Simulation summary

When AlCo7 [Fm-3m] (-0.75% uniaxial strain along [001]) is calculated with PBEsol+DMFT, the largest long-lived d-shell local moment in the paramagnetic state is 0.743 μB, the largest instantaneous d-shell magnetic moment is 1.649 μB and the m*/m_band is 2.088.
When ordered Cd0.8Zn0.2Te [I-4m2] is calculated with PET-OMAD-S (machine-learned potential), the volume per atom is 32.9 Å³/atom.
When scheelite-type HfSiO4 [I41/a] is calculated with PBEsol, the static dielectric constant is 14.7. Experimentally, HfSiO4 (I41/amd) has a static permittivity of 9.71 (powder, LCR meter at 1 MHz).
When ordered In0.75Ga0.25As [P-4m2] is calculated with r2SCAN (remark: without LO-TO splitting), the highest-frequency Γ mode without LO–TO splitting is 246 cm-1.